At the DFT (PBEsol) level, tetragonal Co$_{5}$Al$_{4}$Ge (space group P4/mmm, No. 123) shows an E$_{form}$ of -0.53 eV per atom. According to DFT (PBEsol), hexagonal NbTe (space group P6$_{3}$/mmc, No. 194) has an E$_{form}$ of -0.12 eV per atom. According to r2SCAN+rVV10, monoclinic Al$_{2}$Te$_{5}$ (space group C2/c, No. 15) has an E$_{form}$ of -0.38 eV per atom. According to SevenNet-l3i5 (machine-learned potential), Cr6C5 (space group C2/m) has an E$_{form}$ of -0.09 eV per atom. According to OFR2, tetragonal Sr$_{2}$RuSe$_{4}$ (space group I4/mmm, No. 139) has an E$_{form}$ of -1.08 eV per atom. At the DFT (PBEsol) level, Ti3MoCo4 (space group R-3m) shows an E$_{form}$ of -0.25 eV per atom. According to DFT (PBEsol), cubic ZrRuFeGe (space group F-43m, No. 216) has an E$_{form}$ of -0.49 eV per atom. According to DFT (r2SCAN), tetragonal HfZrTi$_{2}$Pd$_{4}$Cu$_{4}$Al$_{4}$ (space group I-42m, No. 121) has an E$_{form}$ of -0.60 eV per atom. At the optPBE-vdW level, cubic Yb$_{2}$FeH$_{6}$ (space group Fm-3m, No. 225) (remark: doubtful: it includes the strain energy of another functional's geometry) shows an E$_{form}$ of -0.63 eV per atom. According to DFT (r2SCAN), tetragonal Ca$_{2}$SnSiP$_{4}$ (space group I-4, No. 82) has an E$_{form}$ of -0.69 eV per atom. According to RPA@r2SCAN, Al3O (space group P6322) has an E$_{form}$ of -0.66 eV per atom. At the DFT (LDA) level, C12H4Sb2Se2 (space group P-1) (remark: doubtful: it includes the strain energy of another functional's geometry) shows an E$_{form}$ of 0.59 eV per atom. At the rSCAN level, orthorhombic Ag$_{2}$FeSnS$_{4}$ (space group Fmm2, No. 42) (remark: doubtful: it includes the strain energy of another functional's geometry) shows an E$_{form}$ of -0.37 eV per atom. Experimentally, Ag2FeSnS4 (I-42m) has a formation enthalpy of -345.3 kJ/mol (powder, 298 K, solid-state EMF at 450-514 K). According to hybrid DFT (HSE06), trigonal TaNbZr$_{2}$Se$_{6}$Te$_{2}$ (space group P3m1, No. 156) (remark: doubtful: it includes the strain energy of another functional's geometry) has an E$_{form}$ of -1.09 eV per atom. At the DFT (r2SCAN) level, tetragonal Sn$_{2}$GePb (space group I-42d, No. 122) shows an E$_{form}$ of 0.09 eV per atom. According to hybrid DFT (HSE06), orthorhombic NiTe$_{2}$ (space group Cmcm, No. 63) (remark: doubtful: it includes the strain energy of another functional's geometry) has an E$_{form}$ of -0.20 eV per atom. As measured, NiTe2 (P-3m1) has a formation enthalpy of -21 kcal/mol, or -0.304 eV/atom (298 K). According to PBEsol+SOC, cubic NbSb (space group P2$_{1}$3, No. 198) (remark: doubtful: it includes the strain energy of another functional's geometry) has an E$_{form}$ of -0.27 eV per atom. At the DFT (r2SCAN) level, Fe4Co2PtNi3 (space group Amm2) shows an E$_{form}$ of -0.11 eV per atom. At the DFT (LDA) level, cubic Pt$_{3}$Sn (space group Fm-3m, No. 225) shows an E$_{form}$ of -0.24 eV per atom. When Pt3Sn (Pm-3m) is measured, the formation enthalpy is -200 kJ/mol (give or take 0.022, at 298 K, by direct calorimetry). At the DFT (PBEsol) level, orthorhombic AgCd$_{2}$GaO$_{4}$ (space group Ama2, No. 40) shows an E$_{form}$ of -1.08 eV per atom. At the DFT (r2SCAN) level, ordered ZnSn₀.₅Si₀.₅Sb₂ (space group I4̄) shows an E$_{form}$ of -0.06 eV per atom. According to hybrid DFT (HSE06), Na₂AgCuTe₂ (sodium silver copper telluride) (space group P6̄m2, No. 187) has an E$_{form}$ of -0.64 eV per atom. According to MACE-MPA-0+D3(BJ) (machine-learned potential), tetragonal Sr$_{4}$PBiS (space group I4mm, No. 107) has an E$_{form}$ of -1.17 eV per atom. At the DFT (PBEsol) level, trigonal Ta$_{2}$WSi$_{3}$C$_{6}$ (space group P3m1, No. 156) shows an E$_{form}$ of 0.06 eV per atom.